Calculated properties

| Formula | Symmetry | Case | Method | Result | observed |
|---|---|---|---|---|---|
| monoclinic SnO₂ | C2/m | - | r2SCAN50 | computed band gap 6.5 eV | SnO2 (P42/mnm): band gap 3.6 eV (n-type) |
| cubic K₂SCl₆ | Fm3̄m | - | PET-OMAD-S (machine-learned potential) | formation energy -1.1 eV/atom | - |
| YGaN2 | P2/m | - | OFR2 | hole mass (harmonic mean over directions) 0.356 m_e | - |
| cubic GaOsNbCa | F4̄3m | - | PET-MAD-S 1.6+D3(BJ) (machine-learned potential) | longitudinal speed of sound in a polycrystal 4.780 km/s; transverse speed of sound in a polycrystal 2.202 km/s; elastic Debye temperature 289.9 K | - |
| monoclinic Be₂KCsBr₆ | Cm | (100)-plane biaxial strain: -1.5% | MN12-SX | computed band gap 4.8 eV | - |
| tetragonal AlGa₃N₄ | I4̄2m | (001)-plane biaxial strain: +1.2% | r²SCAN | lattice constant a 4.525 Å; lattice constant c 8.820 Å; density 5.372 g/cm³; mean distance to the nearest neighbour 1.919 Å; shortest distance from N to its first shell of neighbours 1.894 Å; longest distance from N to its first shell of neighbours 1.963 Å | - |
| Pb4Se3Te | Cmmm | - | TASK | computed smallest direct gap 1.264 eV | - |
| orthorhombic Au₄LaCa | Imm2 | - | HISS | computed band gap 0.0 eV | - |
| rhombohedral YNa₂CsCl₆ | R3 | - | PBEsol | static dielectric constant 7 | - |
| tetragonal Sc₃CuP₂Te₂ | P4̄m2 | - | TASK | electron effective mass 1.54 m_e | - |
| tetragonal KCsTeBr₄I₂ | I4̄m2 | - | HSE06 | hole mass (harmonic mean over directions) 1.051 m_e; highest zone-centre vibration of the computed cell 187.2 cm⁻¹ | - |
| trigonal SnSe | P3m1 | (0001) in-plane biaxial strain of +2.4%, no out-of-plane cell relaxation | HSE06 | computed band gap 0.6 eV | unstrained SnSe (orthorhombic GeS type, Pnma): band gap 0.9 eV |